formula & symmetry & functional & calculated E$_{g}$ (direct) [eV] & lab value \\
\hline
Se & P3$_{1}$21 & revPBE+D3(BJ) & 0.373 & smallest direct gap = 1.95 eV (at an unstated temperature) \\